DFT results

GGA-PBEsol predicts that TaN (space group P63/mmc) has a volume of 10.6 Å³/atom. Experiment gives it a volume of 9.89 Å³/atom (diffraction).
PBEsol+SOC gives WZrSe4 (space group Pmn21) a density of states within about 0.4 eV of the Fermi level of 0.540 states/eV per atom.